Calculated properties

| Formula | Space group | observed | Functional | Calculated lowest direct band-gap energy E$_{dir}$ [eV] |
|---|---|---|---|---|
| α-quartz SiO$_2$ | P3$_2$21 | SiO2 (P42/mnm): optical gap = 8.75 eV (single crystal, 290 K, optical absorption threshold) | PBE0@PBE | 8.743 |
| SnZrO$_3$ | P4mm | - | DFT-PBE | 2.109 |